Computed values

Calculations on Ti2Pt2GaSb (space group I-42d, No. 122) with PET-OMat-S+D3(BJ) (machine-learned potential) yield a Voigt–Reuss–Hill shear modulus of 56.52 GPa, an isotropic Young's modulus in the Voigt–Reuss–Hill (VRH) scheme of 150.4 GPa, a stiffness matrix element C11 of 204.3 GPa, a stiffness matrix element C12 of 122.7 GPa, a stiffness matrix element C13 of 120.2 GPa and a stiffness matrix element C33 of 199.1 GPa.
With PET-OMat-S (machine-learned potential), we obtain for Mo2AsP2 (space group Cm, No. 8) a Voigt–Reuss–Hill shear modulus of 80.42 GPa, an isotropic Young's modulus in the Voigt–Reuss–Hill (VRH) scheme of 196.2 GPa, a highest Γ-point phonon frequency of the simulation cell of 430.5 1/cm, an enthalpy of mixing ΔH_mix from the C2/m end members Mo2P3 and Mo2As3 of 7.580 meV atom⁻¹, a Poisson's ratio (Hill) of 0.220 and a polycrystalline longitudinal sound velocity of 5.765 km/s.
With SevenNet-0 (machine-learned potential), we obtain for PdAu4Al (space group Amm2) (remark: doubtful: it relaxed to a cell whose proportions differ from the given one's by over 8%) a Voigt–Reuss–Hill shear modulus of 10.55 GPa, an isotropic Young's modulus in the Voigt–Reuss–Hill (VRH) scheme of 30.88 GPa, a Poisson's ratio (Hill) of 0.464, a polycrystalline longitudinal sound velocity of 3.227 km/s, a v_t (polycrystal) of 0.841 km/s and a Debye temperature from elastic constants of 110.9 K.
Calculations on ordered CdSn0.5Ge0.5P2 (space group I-4, No. 82) with PET-MAD-S 1.6 (machine-learned potential) yield a Voigt–Reuss–Hill shear modulus of 30.91 GPa, an isotropic Young's modulus in the Voigt–Reuss–Hill (VRH) scheme of 80.16 GPa, a stiffness matrix element C11 of 94.53 GPa, a stiffness matrix element C12 of 52.60 GPa, a stiffness matrix element C13 of 53.02 GPa and a stiffness matrix element C33 of 86.16 GPa.
Calculations on Rb2KTa3O9 (space group P3m1, No. 156) with r2SCAN meta-GGA yield a Voigt–Reuss–Hill shear modulus of 43.65 GPa, an isotropic Young's modulus in the Voigt–Reuss–Hill (VRH) scheme of 118.9 GPa, a stiffness matrix element C11 of 273.1 GPa, a stiffness matrix element C12 of 103.8 GPa, a stiffness matrix element C13 of 66.88 GPa and a stiffness matrix element C33 of 276.0 GPa.
Calculations on InCdTiCl6 (space group P312, No. 149) with PET-OMat-S (machine-learned potential) yield a Voigt–Reuss–Hill shear modulus of 5.39 GPa, an isotropic Young's modulus in the Voigt–Reuss–Hill (VRH) scheme of 14.57 GPa, a stiffness matrix element C11 of 34.74 GPa, a stiffness matrix element C12 of 21.08 GPa, a stiffness matrix element C13 of 11.42 GPa and a stiffness matrix element C33 of 14.32 GPa.
When MgF2 (P42/mnm) is measured, the shear modulus is 53.9 GPa, the Young's modulus is 142 GPa (polycrystal, 293 K, hot pressed), the C11 is 140.8 GPa (single crystal, 300 K), the C12 is 90 GPa (298 K, ultrasonic pulse superposition), the C13 is 61.5 GPa (tetragonal, single crystal, 298 K) and the C33 is 205.3 GPa (298 K, ultrasonic pulse superposition). Calculations on rutile MgF2 (space group P42/mnm) with PBE0 yield a Voigt–Reuss–Hill shear modulus of 54.09 GPa, an isotropic Young's modulus in the Voigt–Reuss–Hill (VRH) scheme of 137.6 GPa, a stiffness matrix element C11 of 138.6 GPa, a stiffness matrix element C12 of 87.83 GPa, a stiffness matrix element C13 of 62.78 GPa and a stiffness matrix element C33 of 204.6 GPa.
Calculations on ordered BiSbS0.5Te2.5 (space group P2/m, No. 10) with rVV10 yield a Voigt–Reuss–Hill shear modulus of 18.84 GPa, an isotropic Young's modulus in the Voigt–Reuss–Hill (VRH) scheme of 47.49 GPa and a Poisson's ratio (Hill) of 0.260.
With MACE-MPA-0 (machine-learned potential), we obtain for ordered Ba1.5Sr0.5CuAsO (space group Pm, No. 6) a Voigt–Reuss–Hill shear modulus of 27.65 GPa, an isotropic Young's modulus in the Voigt–Reuss–Hill (VRH) scheme of 69.99 GPa, a highest Γ-point phonon frequency of the simulation cell of 374.6 1/cm, an enthalpy of mixing ΔH_mix from the P21/m end members Ba2CuAsO and Sr2CuAsO of 16.98 meV atom⁻¹, a Poisson's ratio (Hill) of 0.266 and a polycrystalline longitudinal sound velocity of 3.930 km/s.
Calculations on Rb5CuBi2 (space group R-3m, No. 166) with r2SCAN meta-GGA yield a Voigt–Reuss–Hill shear modulus of 4.53 GPa, an isotropic Young's modulus in the Voigt–Reuss–Hill (VRH) scheme of 12.26 GPa, a stiffness matrix element C11 of 26.56 GPa, a stiffness matrix element C12 of 10.95 GPa, a stiffness matrix element C13 of 3.53 GPa and a stiffness matrix element C33 of 36.40 GPa.
Calculations on Hf4NbZn5 (space group P4/mmm) with MACE-MPA-0 (machine-learned potential) (remark: doubtful: the cell is unstable against strain in DFT) yield a Voigt–Reuss–Hill shear modulus of 38.80 GPa, an isotropic Young's modulus in the Voigt–Reuss–Hill (VRH) scheme of 104.4 GPa, a stiffness matrix element C11 of 128.7 GPa, a stiffness matrix element C12 of 115.6 GPa, a stiffness matrix element C13 of 99.75 GPa and a stiffness matrix element C33 of 129.1 GPa.
Calculations on In2Ga3AsSb4 (space group R3m) with PET-MAD-S 1.6 (machine-learned potential) yield a Voigt–Reuss–Hill shear modulus of 26.37 GPa, an isotropic Young's modulus in the Voigt–Reuss–Hill (VRH) scheme of 66.79 GPa, a Poisson's ratio (Hill) of 0.266, an estimated Vickers hardness (empirical correlation) of 3.983 GPa, a polycrystalline longitudinal sound velocity of 3.866 km/s and a v_t (polycrystal) of 2.182 km/s.
Calculations on Co3Cu4 (space group I4mm, No. 107) with MEAM (force field) yield a Voigt–Reuss–Hill shear modulus of 65.71 GPa, an isotropic Young's modulus in the Voigt–Reuss–Hill (VRH) scheme of 173.9 GPa, a stiffness matrix element C11 of 265.2 GPa, a stiffness matrix element C12 of 84.80 GPa, a stiffness matrix element C13 of 136.8 GPa and a stiffness matrix element C33 of 226.0 GPa.
Calculations on LiBaBiCl6 (space group P312) with SevenNet-l3i5 (machine-learned potential) yield a Voigt–Reuss–Hill shear modulus of 6.48 GPa, an isotropic Young's modulus in the Voigt–Reuss–Hill (VRH) scheme of 17.66 GPa, a stiffness matrix element C11 of 31.19 GPa, a stiffness matrix element C12 of 18.87 GPa, a stiffness matrix element C13 of 16.10 GPa and a stiffness matrix element C33 of 27.73 GPa.
Calculations on ordered Mg1.5Hg0.5OS (space group C2, No. 5) with MACE-MPA-0+D3(BJ) (machine-learned potential) yield a Voigt–Reuss–Hill shear modulus of 22.16 GPa, an isotropic Young's modulus in the Voigt–Reuss–Hill (VRH) scheme of 60.76 GPa, a highest Γ-point phonon frequency of the simulation cell of 506.4 1/cm, an enthalpy of mixing ΔH_mix from the I-42d end members Hg2OS and Mg2OS of -26.65 meV atom⁻¹, a Poisson's ratio (Hill) of 0.371 and a polycrystalline longitudinal sound velocity of 4.968 km/s.
Measurements on SrY2O4 (Pnma) find a shear modulus of 64 GPa (polycrystal, 99% dense, ultrasonic pulse-echo), a Young's modulus of 162 GPa (polycrystal, 298 K, 98.8% dense, ultrasonic pulse-echo), a longitudinal speed of sound of 6.175 km/s (polycrystal, 99% dense, ultrasonic pulse-echo), a transverse speed of sound of 3.479 km/s (polycrystal, 99% dense, ultrasonic pulse-echo) and a Debye temperature of 471 K (polycrystal, from elastic constants, from room-temperature sound velocities, ultrasonic pulse-echo). Calculations on SrY2O4 (space group Cmcm, No. 63) with r2SCAN meta-GGA yield a Voigt–Reuss–Hill shear modulus of 63.74 GPa, an isotropic Young's modulus in the Voigt–Reuss–Hill (VRH) scheme of 164.2 GPa, a Poisson's ratio (Hill) of 0.288, a polycrystalline longitudinal sound velocity of 6.384 km/s, a v_t (polycrystal) of 3.485 km/s and a Debye temperature from elastic constants of 470.3 K.
With DFT (PBEsol), we obtain for SrOs2O6 (space group P-31m, No. 162) a Voigt–Reuss–Hill shear modulus of 35.87 GPa, an isotropic Young's modulus in the Voigt–Reuss–Hill (VRH) scheme of 96.09 GPa, a stiffness matrix element C11 of 209.9 GPa, a stiffness matrix element C12 of 139.3 GPa, a stiffness matrix element C13 of 63.16 GPa and a stiffness matrix element C33 of 88.48 GPa.
Calculations on CoNi3Al3 (space group Imm2, No. 44) with EAM (force field) (remark: doubtful: it relaxed to a cell whose proportions differ from the given one's by over 8%) yield a Voigt–Reuss–Hill shear modulus of 30.83 GPa, an isotropic Young's modulus in the Voigt–Reuss–Hill (VRH) scheme of 81.44 GPa, a Poisson's ratio (Hill) of 0.321, a polycrystalline longitudinal sound velocity of 4.563 km/s, a v_t (polycrystal) of 2.344 km/s and a Debye temperature from elastic constants of 329.4 K.
With PET-OMAD-S (machine-learned potential), we obtain for In2AlPAs2 (space group I-4m2, No. 119) a Voigt–Reuss–Hill shear modulus of 29.19 GPa, an isotropic Young's modulus in the Voigt–Reuss–Hill (VRH) scheme of 75.63 GPa, a stiffness matrix element C11 of 108.4 GPa, a stiffness matrix element C12 of 27.74 GPa, a stiffness matrix element C13 of 48.82 GPa and a stiffness matrix element C33 of 86.60 GPa.
Calculations on TaNb3Co4P4 (space group Pm) with SevenNet-l3i5 (machine-learned potential) yield a Voigt–Reuss–Hill shear modulus of 81.75 GPa, an isotropic Young's modulus in the Voigt–Reuss–Hill (VRH) scheme of 219.8 GPa, a highest Γ-point phonon frequency of the simulation cell of 379.6 1/cm, an enthalpy of mixing ΔH_mix from the Pnma end members TaCoP and NbCoP of -1.204 meV atom⁻¹, a Poisson's ratio (Hill) of 0.344 and a polycrystalline longitudinal sound velocity of 6.247 km/s.
With PET-OMat-S (machine-learned potential), we obtain for Mn2Hf3S8 (space group C2/m, No. 12) a Voigt–Reuss–Hill shear modulus of 23.29 GPa, an isotropic Young's modulus in the Voigt–Reuss–Hill (VRH) scheme of 61.39 GPa, a highest Γ-point phonon frequency of the simulation cell of 360.5 1/cm, a Poisson's ratio (Hill) of 0.318, a polycrystalline longitudinal sound velocity of 4.037 km/s and a v_t (polycrystal) of 2.085 km/s.
Calculations on ordered Zr0.75Ti0.25Ni2 (space group Immm, No. 71) with EAM (force field) (remark: doubtful: it relaxed to a cell whose proportions differ from the given one's by over 8%) yield a Voigt–Reuss–Hill shear modulus of 47.20 GPa, an isotropic Young's modulus in the Voigt–Reuss–Hill (VRH) scheme of 126.9 GPa, a highest Γ-point phonon frequency of the simulation cell of 294.1 1/cm, an enthalpy of mixing ΔH_mix from the I4/mmm end members TiNi2 and ZrNi2 of -16.65 meV atom⁻¹, a Poisson's ratio (Hill) of 0.344 and a polycrystalline longitudinal sound velocity of 4.957 km/s.
With PET-MAD-S 1.6 (machine-learned potential), we obtain for Ta3Nb5W6 (space group Amm2) a Voigt–Reuss–Hill shear modulus of 61.51 GPa, an isotropic Young's modulus in the Voigt–Reuss–Hill (VRH) scheme of 163.6 GPa, a highest Γ-point phonon frequency of the simulation cell of 204.9 1/cm, an enthalpy of mixing ΔH_mix from the I4/mmm end members Ta4W3 and Nb4W3 of -1.134 meV atom⁻¹, a Poisson's ratio (Hill) of 0.330 and a polycrystalline longitudinal sound velocity of 4.074 km/s.
Calculations on TiNb2CN2 (space group I4/mmm, No. 139) with MACE-MPA-0 (machine-learned potential) yield a Voigt–Reuss–Hill shear modulus of 95.83 GPa, an isotropic Young's modulus in the Voigt–Reuss–Hill (VRH) scheme of 258.5 GPa, a stiffness matrix element C11 of 476.3 GPa, a stiffness matrix element C12 of 297.3 GPa, a stiffness matrix element C13 of 147.1 GPa and a stiffness matrix element C33 of 456.2 GPa.
Calculations on Sn2Si3GeSe12 (space group P1) with PET-MAD-S 1.6+D3(BJ) (machine-learned potential) yield a Voigt–Reuss–Hill shear modulus of 15.66 GPa, an isotropic Young's modulus in the Voigt–Reuss–Hill (VRH) scheme of 38.90 GPa, a highest Γ-point phonon frequency of the simulation cell of 458.2 1/cm, an enthalpy of mixing ΔH_mix from the C2/c end members SnGe2Se6 and SnSi2Se6 of -0.385 meV atom⁻¹, a Poisson's ratio (Hill) of 0.242 and a polycrystalline longitudinal sound velocity of 3.173 km/s.
Calculations on ordered BaSe0.6S0.2Te0.2 (space group Imm2, No. 44) with MACE-MPA-0 (machine-learned potential) yield a Voigt–Reuss–Hill shear modulus of 22.43 GPa, an isotropic Young's modulus in the Voigt–Reuss–Hill (VRH) scheme of 56.23 GPa, a highest Γ-point phonon frequency of the simulation cell of 184.0 1/cm, an enthalpy of mixing ΔH_mix from the Immm end members Ba5Se4Te and Ba5S4Te of 4.495 meV atom⁻¹, a Poisson's ratio (Hill) of 0.253 and a polycrystalline longitudinal sound velocity of 3.778 km/s.
Calculations on Hf3Ti3Mo2N8 (space group P2/m) with PET-OMat-S (machine-learned potential) yield a Voigt–Reuss–Hill shear modulus of 114.2 GPa, an isotropic Young's modulus in the Voigt–Reuss–Hill (VRH) scheme of 300.1 GPa, a highest Γ-point phonon frequency of the simulation cell of 602.8 1/cm, a Poisson's ratio (Hill) of 0.313, a polycrystalline longitudinal sound velocity of 6.598 km/s and a v_t (polycrystal) of 3.440 km/s.
With MACE-MPA-0 (machine-learned potential), we obtain for VSnS4 (space group Imma, No. 74) a Voigt–Reuss–Hill shear modulus of 23.81 GPa, an isotropic Young's modulus in the Voigt–Reuss–Hill (VRH) scheme of 59.78 GPa, a Poisson's ratio (Hill) of 0.255, a polycrystalline longitudinal sound velocity of 4.358 km/s, a v_t (polycrystal) of 2.498 km/s and a Debye temperature from elastic constants of 296.6 K.
Calculations on NbFeNi2 (space group I4/mmm, No. 139) with PET-OMat-S (machine-learned potential) yield a Voigt–Reuss–Hill shear modulus of 84.32 GPa, an isotropic Young's modulus in the Voigt–Reuss–Hill (VRH) scheme of 214.9 GPa, a stiffness matrix element C11 of 214.9 GPa, a stiffness matrix element C12 of 127.3 GPa, a stiffness matrix element C13 of 122.2 GPa and a stiffness matrix element C33 of 260.6 GPa.
With EAM (force field), we obtain for NiAgCu2 (space group R-3m, No. 166) a Voigt–Reuss–Hill shear modulus of 29.34 GPa, an isotropic Young's modulus in the Voigt–Reuss–Hill (VRH) scheme of 81.11 GPa, a stiffness matrix element C11 of 158.0 GPa, a stiffness matrix element C12 of 90.03 GPa, a stiffness matrix element C13 of 83.81 GPa and a stiffness matrix element C33 of 207.4 GPa.
Calculations on Co4ZnAl5 (space group P4/mmm) with MACE-MPA-0 (machine-learned potential) yield a Voigt–Reuss–Hill shear modulus of 48.62 GPa, an isotropic Young's modulus in the Voigt–Reuss–Hill (VRH) scheme of 129.7 GPa, a stiffness matrix element C11 of 244.6 GPa, a stiffness matrix element C12 of 105.0 GPa, a stiffness matrix element C13 of 105.2 GPa and a stiffness matrix element C33 of 126.6 GPa.
With r2SCAN meta-GGA, we obtain for ordered InP0.25As0.25Sb0.5 (space group Amm2, No. 38) a Voigt–Reuss–Hill shear modulus of 25.41 GPa, an isotropic Young's modulus in the Voigt–Reuss–Hill (VRH) scheme of 65.43 GPa, a Poisson's ratio (Hill) of 0.287, an estimated Vickers hardness (empirical correlation) of 3.837 GPa, a polycrystalline longitudinal sound velocity of 3.968 km/s and a v_t (polycrystal) of 2.167 km/s.